TaV3Pd4 (Pmm2) | r2SCAN | volume per atom: 15 Å³ per atom
Ba₂UCdO₆ (barium uranium cadmium oxide) (Fm3̄m, #225) | MACE-MPA-0 (machine-learned potential) | volume per atom: 17 Å³ per atom
C8H8O2Te2 (P-1), +1% biaxial strain in the (001) plane | r²SCAN+D3(BJ) | volume per atom: 12 Å³ per atom
Fe₇Sn intermetallic (I4/mmm, #139) | PBEsol | volume per atom: 12 Å³ per atom
Ta₂GaC MAX phase (P6₃/mmc, #194) | r2SCAN | volume per atom: 14 Å³ per atom
KIrSe₂ (potassium iridium selenide) (R3̄m, #166) | optB88-vdW | volume per atom: 23 Å³ per atom
PtAgCuAl intermetallic (Pmmm, #47) | PBEsol | volume per atom: 14 Å³ per atom
Sc₂IrCo intermetallic (Fm3̄m, #225) | PBEsol | volume per atom: 16 Å³ per atom
SiC (P-4m2) | MS2 | volume per atom: 11 Å³ per atom; vs expt.: SiC (R3m): volume = 10.33 Å³/atom (diffraction)
PbMgSSe (R3̄m, #166), R3m site ordering, fraction of unlike pairs = 12% | PBEsol | volume per atom: 23 Å³ per atom
ordered TiRhAs₀.₇₅P₀.₂₅ (Pm, #6) | r2SCAN | volume per atom: 15 Å³ per atom
ordered In₀.₃₇₅Ga₀.₅Al₀.₁₂₅As (Pm, #6) | OFR2 | volume per atom: 24 Å³ per atom